Sc4ZnCd3Sn4 [Imm2] | DFT (PBEsol) | volumetric mass density: 6.917 g cm⁻³ | mean nearest-neighbor separation: 2.853 angstrom | cell length a: 4.721 angstrom | unit-cell parameter b: 12.89 angstrom | lattice constant c: 8.340 angstrom | mean bond length at the Zn site for 3-fold coordination: 2.694 angstrom
Rb2Na2HgP2 [R-3m] | DFT (PBEsol) | second-order elastic constant C33: 42.23 GPa | second-order elastic constant C44: 2.42 GPa | Poisson's ratio ν_H in the Hill approximation: 0.377 | polycrystalline P-wave velocity: 2.671 km/s
In4P3As [P3m1] | PET-MAD-S 1.6 (machine-learned potential) | mean atomic volume: 26.4 Å^3/atom
ScClIBr [C2] | DFT (LDA) | enthalpy of mixing ΔH_mix from the C2/m end members ScClI₂ and ScClBr₂: 3.403 meV atom⁻¹
Sc₂InGaN₄ (scandium indium gallium nitride) [P3m1, #156], uniaxial strain ε = +0.8% along [0001] | optB88-vdW | elastic strain energy: 0.254 meV atom⁻¹ | uniaxial stress σ (positive in tension): 0.847 GPa
NaLi5O6 [Cm] | DFT (LDA) (remark: doubtful: it includes the strain energy of another functional's geometry) | enthalpy of mixing ΔH_mix from the C2/m end members LiO and NaO: 18.17 meV atom⁻¹
Cu3Au-type NbIr₃, uniaxial strain ε = +2% along [111] | PET-OMAD-S (machine-learned potential) | lowest optical phonon frequency at Γ (imaginary shown as negative): 125.4 1/cm
intermetallic Ir₂CoNi [I-4m2, #119] | DFT (r2SCAN) (remark: doubtful: a missing or small moment may come from starting with too little spin, or none; without LO-TO splitting) | maximum zone-center phonon frequency (no LO-TO splitting): 254 1/cm
intermetallic SrCa₃Ag₆Ga₂ [R3m, #160] | PET-OMat-S (machine-learned potential) | lowest optical phonon frequency at Γ (imaginary shown as negative): 44.90 1/cm
BaMg₄GeSi₂ [P4/mmm, #123] | WC | electronic density of states near the Fermi level (within about 0.2 eV): 0.187 states/eV per atom
fluorite-type NiSi₂, biaxially strained by -1% in the (001) plane | DFT (r2SCAN) | electrical resistivity at 300 K: 11.4 μΩ cm; vs expt.: unstrained NiSi2 (Fm-3m): resistivity 50 μΩ cm (approximate value, silicide formed at 750 C)
TiCr₂CN₂ [P3m1, #156] | BEEF-vdW | degree of spin polarisation around E_F: -25.84 % | maximum site-projected spin moment: 0.298 μB
C3FN [P21/m] | r²SCAN+D3(BJ) (remark: doubtful: two programs disagree under rVV10) | mean atomic volume: 15.0 Å^3/atom
Au2ZnGeTe4 [I-42m] | TASK | electronic density of states near the Fermi level (within about 0.2 eV): 0.076 states/eV per atom
PbGe₂S₂Se [Cmc2₁, #36], lattice parameters set to PbSn₂S₂Se values | PET-MAD-S 1.6 (machine-learned potential) | lowest optical phonon frequency at Γ (imaginary shown as negative): 34.59 1/cm
AsSb₃Se₄Te₂ [Pm, #6] | r²SCAN+D3(BJ) | volumetric mass density: 5.947 g cm⁻³ | mean nearest-neighbor separation: 2.709 angstrom | cell length a: 7.111 angstrom | unit-cell parameter b: 4.029 angstrom | lattice constant c: 10.12 angstrom | interaxial angle β in the conventional cell: 103.1 degrees
Sr₂CaO₂ClBr [I4mm, #107] | DFT (PBEsol) | B_0: 57 GPa
CsCl-type RhIn | SCAN | mean atomic volume: 16.2 Å^3/atom; vs expt.: volume 16.32 Å³/atom (diffraction)
Au₂HgGeTe₄ [I-42m, #121], +1% [100] uniaxial strain, lateral dimensions fixed | r²SCAN+SOC | calculated bandgap: 0.00 eV
In2ZrCl6 [P-3m1] | DFT (PBEsol) | orientationally averaged electronic relative permittivity ε_r,∞: 4.283 | static refractive index n(0) averaged over directions: 2.070
intermetallic Ta₂WNb₂ [I4mm, #107] | DFT (PBEsol) | B_0: 215 GPa
SbAsN₆ [R3, #146], uniaxial strain ε = +1.5% along [11-20] | hybrid DFT (HSE06) | calculated lowest direct band-gap energy E_dir: 1.908 eV
CsTaO₃ (cesium tantalum oxide) [Cmmm, #65] | DFT (LDA) | harmonic average of the effective mass of holes over crystal directions: 1.885 m_0
SrPbMgO₂ICl [Cm, #8], lattice parameters set to SrPbCdO₂ICl values | hybrid DFT (HSE06) | calculated lowest direct band-gap energy E_dir: 4.097 eV
KNbO₃ (potassium niobium oxide) [P4mm, #99], uniaxial strain ε = +1% along [001] | DFT (PBEsol) | mean atomic volume: 12.9 Å^3/atom; vs expt.: unstrained KNbO3 (P4mm): volume 12.98 Å³/atom (diffraction)
Ti₆AlSb₂ (titanium aluminum antimonide) [P-62m, #189], lattice parameters set to Ti₆SnSb₂ values | WC | calculated bandgap: 0.00 eV
AlSb (aluminum antimonide) [F-43m, #216] | rSCAN | calculated lowest direct band-gap energy E_dir: 1.954 eV; vs expt.: smallest direct gap 2.22 eV (zincblende)
Sc₆Al₂NO [Fm-3m, #225] | hybrid DFT (HSE06) | mean atomic volume: 16.8 Å^3/atom
Zr₂TeS [Pmc2₁, #26] | hybrid DFT (HSE06) | mean atomic volume: 22.2 Å^3/atom
CsKAgSb (cesium potassium silver antimonide) [P2₁/m, #11], biaxially strained by -3.6% in the (001) plane | DFT (PBEsol) | mean atomic volume: 35.6 Å^3/atom
AgIn₅S₄Se₄ [P-42m, #111] | r²SCAN+D3(BJ)-ATM | calculated bandgap: 0.68 eV
wurtzite CdS [P6₃mc, #186] | PET-OMAD-S+D3(BJ) (machine-learned potential) | average κ_L at 300 K: 11.79 W/m-K | κ_ph(300 K) perpendicular to the c axis: 11.19 W/m-K | lattice thermal conductivity in the c direction at 300 K: 12.97 W/m-K | direction-averaged lattice contribution to the thermal conductivity at 300 K with every element isotopically pure: 12.35 W/m-K; vs expt.: thermal conductivity 0.2 W/(cm K), or 20 W/(m K) (300 K), thermal conductivity 14 W/(m K) (greenockite, in the basal plane), thermal conductivity 16 W/(m K) (greenockite, along c)